V2O5 (Pmmn): theory against experiment

Static dielectric constant: calculated: HSE 12.8 | measured: 13.84; 14; 13.8
Cohesive energy: calculated: GGA-PBE 6.06 eV/atom | measured: 5.68 eV per atom (atomization enthalpy at 298 K, from measured heats, thermochemical cycle); 3802 kJ/mol, or 5.629 eV per atom (orthorhombic, atomization energy at 0 K)
Highest zone-center phonon (calculated without LO-TO splitting): calculated: HSE 1138 cm⁻¹ | measured: 996 cm⁻¹ (layered V2O5 (PDF 41-1426), powder, operando Raman spectroscopy); 992 cm⁻¹ (Raman spectroscopy)